We ran BEEF-vdW on NiAs-type IrSn ((11-20) biaxial strain, ε = +0.75%) and found that its atomic volume is 20.3 Å3/atom. When unstrained IrSn (P63/mmc) is measured, the volume is 19.05 Å³/atom (diffraction).
We ran r²SCAN on HfPt6Al intermetallic (Amm2) and found that its atomic volume is 15.4 Å3/atom.
When B2 MnPd is calculated with PET-OMat-S (machine-learned potential) (remark: not the ground state), the atomic volume is 15.2 Å3/atom. As measured, it has a volume of 15.63 Å³/atom (diffraction).
We ran GGA-PBEsol on La2Rh2PdSn3 (Amm2) (+2% biaxial strain in the (001) plane) and found that its atomic volume is 23.2 Å3/atom.
When TlSe-type In0.5Ga0.5Se (uniaxial strain ε = +1.6% along [110]) is calculated with LDA, the atomic volume is 24.0 Å3/atom.
We ran GGA-PBEsol on sodium lutetium telluride (NaLuTe2) (P3m1) (38% unlike-species pairs, P3m1 ordering) and found that its atomic volume is 29.7 Å3/atom.
When MnNi2In3 intermetallic (P4/mmm) (under 6 GPa pressure) is calculated with r²SCAN, the atomic volume is 15.3 Å3/atom.
When SO2 (Aea2) (+2% uniaxial strain along [010]) is calculated with MACE-MPA-0+D3(BJ) (machine-learned potential), the atomic volume is 19.6 Å3/atom. As measured, unstrained SO2 (Aea2) has a volume of 18.45 Å³/atom (143 K, diffraction).
When Lu2Cu2SrPbS6 (Amm2) (uniaxial strain ε = +1.5% along [100]) is calculated with r²SCAN, the atomic volume is 21.2 Å3/atom.
When ordered Zr0.75Ti0.25Se (Fdd2) ((100) biaxial strain, ε = -0.8%) is calculated with GGA-PBEsol, the atomic volume is 18.5 Å3/atom.
We ran MACE-MPA-0 (machine-learned potential) on TaMoRuCo4Rh (Amm2) and found that its atomic volume is 12.8 Å3/atom.
When SiO2 (Fd-3m) is calculated with GGA-PBEsol, the atomic volume is 17.4 Å3/atom. Measurements on it find a volume of 15.04 Å³/atom (diffraction).
When CBrN (I4mm) is calculated with SevenNet-0+D3(BJ) (machine-learned potential), the atomic volume is 24.2 Å3/atom.
When IrRh3Pt12 intermetallic (Imm2) is calculated with GGA-PBEsol, the atomic volume is 15.8 Å3/atom.
We ran r²SCAN on rubidium chromium selenide (RbCrSe2) (R-3m) and found that its atomic volume is 24.8 Å3/atom.
We ran GGA-PBEsol on Nb4AlGeC2 (P-6m2) and found that its atomic volume is 14.2 Å3/atom.